First-principles data

DFT-HSE06 run on half-Heusler LiMnAs finished: theoretical minimum direct band gap = 1.67 eV
DFT-r2SCAN run on BaZnSbTe4 (Pnnm, no. 58) finished: theoretical minimum direct band gap = 1.07 eV
DFT-HSE06 run on Zn3CrN4 (I-42m, no. 121) finished: theoretical minimum direct band gap = 2.22 eV
DFT-HSE06 run on Ag2SeO2 (P2_13, no. 198), no spin finished: theoretical minimum direct band gap = 1.54 eV, crystal density = 6.04 g cm⁻³
DFT-HSE06 run on Mg2Ga2S5 (P-3m1, no. 164) finished: theoretical minimum direct band gap = 2.37 eV, bandgap calculated with spin–orbit coupling (SOC) = 2.33 eV
DFT-r2SCAN run on Ga2TaO5 (P1, no. 1) finished: theoretical minimum direct band gap = 3.37 eV
DFT-HSE06 run on NaBaTaReO6 (P6_3mc, no. 186) finished: theoretical minimum direct band gap = 2.20 eV, crystal density = 7.94 g cm⁻³, energy above the convex hull of competing phases = 36 meV/atom
r2SCANh run on copper(II) aluminate (CuAl2O4) (I4_1/amd, no. 141) finished: theoretical minimum direct band gap = 2.23 eV, crystal density = 4.66 g cm⁻³, energy above the convex hull of competing phases = 44 meV/atom [expt.: CuAl2O4 (spinel, Fd-3m): density = 4.6 g/cm³ (X-ray density)]
r2SCAN+U run on CuMgFeO3 (Cc, no. 9) finished: theoretical minimum direct band gap = 0.79 eV
DFT-HSE06 run on beryllium orthosilicate (Be2SiO4) (I-42d, no. 122) finished: theoretical minimum direct band gap = 8.12 eV [expt.: Be2SiO4 (R-3): band gap = 8.5 eV (single crystal, 300 K, estimate from VUV reflection and luminescence excitation spectra)]
DFT-HSE06 run on elpasolite-type Cs2KAgF6 finished: theoretical minimum direct band gap = 3.09 eV
DFT-r2SCAN run on ScGaHfO5 (I4/mmm, no. 139) finished: theoretical minimum direct band gap = 2.98 eV